Crystal	Symmetry	System	Functional	Result	experiment
tetragonal MgGa₂GeN₄	I4̄2m	-	HSE06 hybrid DFT	computed lowest direct bandgap 3.45 eV; density 5.27 g/cm^3; decomposition energy (negative if stable) 26 meV atom⁻¹	-
orthorhombic NaYSnTe₃	Imm2	temperature: 300	Boltzmann equation in r2SCAN+rVV10	lattice thermal conductivity (κ_xx + κ_yy + κ_zz)/3 at 300 K (r2SCAN, BTE) 1.90 W m-1 K-1; lattice contribution to the thermal conductivity along the least conducting axis at 300 K, calculated by solving the BTE with the r²SCAN functional 0.90 W m-1 K-1; max-to-min anisotropy ratio of the phonon thermal conductivity at 300 K from r²SCAN BTE calculations 3.64; average relative linewidth ⟨Γ/ω⟩ at 300 K from the r2SCAN phonon Boltzmann equation 3.39 %; fractional contribution of intermode tunnelling to κ_ph at T = 300 K from the phonon Boltzmann equation in r2SCAN 7.99 %	-
tetragonal AgZn₂AlTe₄	I4̄2m	temperature: 900, bands: hse06, carriers: electrons, doping: 19	perturbation theory (r2SCAN)	ε_∞ (AMSET input) 7.8	-
rhombohedral Ta₂Zn₃Al₁₄Ge	R3̄m	-	GGA-PBEsol	average volume per atom 15.9 Å3/atom	-
orthorhombic Zn₃AsI₃	Pmm2	-	r2SCAN+rVV10	density 5.11 g/cm^3; decomposition energy (negative if stable) -11 meV atom⁻¹; cohesive energy (E_coh) 2.30 eV/atom	-
tetragonal Li₃Zr₂TiRh₃Sn₂Ge	I4̄m2	-	r2SCAN+rVV10	magnetization M 0.00 μB per atom	-
monoclinic TiSe₂S	P2₁/m	carriers: both	HSE06 hybrid DFT	smallest HSE06-calculated vertical energy distance from the hole band to the next band near the VB edge 0.10 eV; electron–hole directional contrast (HSE06) 5.8; averaged effective mass of the heavier carrier type with the HSE06 hybrid functional 0.89 m0	-
monoclinic Y₂CS	C2/m	(113̄) face	r2SCAN meta-GGA	surface energy 0.77 J/m²	-
monoclinic CaCrP₂O₇	C2	-	a learned potential, harmonic, on a structure that the potential relaxed and DFT didn't	frequency of the softest zone-centre optic mode with a machine-learning interatomic potential (negative when imaginary) 101 1/cm; highest Γ-point phonon frequency without LO-TO splitting (machine-learning potential) 1143 1/cm; phonon ω_min over cell-doubling q (ML potential, < 0 if imaginary) -77 1/cm; most negative phonon frequency (MLIP, 0 if no imaginary modes) -77 1/cm; upper limit of the phonon spectrum predicted by an ML potential 1231 1/cm	-
rhombohedral Cd₃Ge₂Te₃Se₂	R3m	-	r2SCAN+rVV10	bulk modulus 46 GPa	-
tetragonal MgSnP₂	P4̄m2	(110) face	r2SCAN meta-GGA	surface energy 0.80 J/m²	-
monoclinic PbCu₂O₂	C2/c	temperature: 900, bands: hse06, carriers: electrons, doping: 19	phonons at Γ and the response to a field (r2SCAN+U)	low-frequency dielectric constant used as input to AMSET 13.9; effective polar optical phonon energy 28 meV	-
monoclinic BiTa₃O₉	Pc	(010) face	r2SCAN meta-GGA	IP 7.51 eV	-
monoclinic Pb₄MgSeS₄	C2/m	-	r2SCAN meta-GGA	ε_inf 11.50	-
rhombohedral Sr₇Y₂O₁₀	R3̄m	-	r2SCAN+rVV10	density 5.18 g/cm^3; decomposition energy (negative if stable) 17 meV atom⁻¹; cohesive energy (E_coh) 5.94 eV/atom	-
tetragonal ZrNi₂Al₄Si	I4/mmm	(101) face, NM calculation	r2SCAN+rVV10	workfunction 4.55 eV	-
orthorhombic ordered NiIn₀.₅Ga₀.₅	Pmm2	NM calculation	r2SCAN meta-GGA	density 8.16 g/cm^3; cohesive energy (E_coh) 3.92 eV/atom; electronic DOS g(E_F) 0.441 per eV per atom	-
CaCuZn4	P-6m2	(10-10) surface	GGA-PBEsol	surface energy 1.08 J/m²	-
SbS2	P21/c	-	r2SCAN+rVV10	computed E_g 0.75 eV	-
tetragonal Ba₅Zr₂Ti₂NbN₁₀	P4	wavelength: 1550, thickness: 10	r2SCAN+rVV10, for the best-conducting or the mean polarisation	first plasmon energy E_p (best-conducting or mean polarisation) 0.96 eV	-
monoclinic CsCuHfTe₃	P2₁/m	temperature: 600, bands: hse06, doping: 19	Boltzmann transport at a constant relaxation time (r2SCAN's bands fitted to HSE06's, with spin-orbit coupling)	Seebeck coefficient at 600 K and an electron concentration of 10¹⁹ cm⁻³ in the constant relaxation time approximation -381 μV/K; conductivity effective mass m*_c for 10¹⁹ cm⁻³ n-type doping at 600 K 0.61 m0; electron Fermi-surface complexity factor (carrier density 10¹⁹ cm⁻³, T = 600 K) 2.3; power factor S²σ at optimal electron doping at 600 K for a relaxation time of 10 fs 17.4 μW/(cm K²); peak thermoelectric power factor (PF) for electrons along the most favorable axis at 600 K with a constant relaxation time of 10 fs 51.1 μW/(cm K²); n-type power factor anisotropy at 600 K (best-axis peak over worst-axis value at the same doping) 250.7	-
triclinic CsInSb₃As	P1	-	r2SCAN+rVV10	magnetization M 0.00 μB per atom	-
orthorhombic KInSb₄	Pnma	-	HSEsol	ΔH_f -0.26 eV/atom	-
hexagonal iron(III) iodate	P6₃	-	r2SCAN+U	bulk modulus 34 GPa	bulk modulus = 55 GPa (synchrotron powder X-ray diffraction)